Computed values

Formula, Functional, Volume [A^3/atom], lab value
hexagonal NiS, DFT-LDA, 12, volume = 13.60 Å³/atom (diffraction)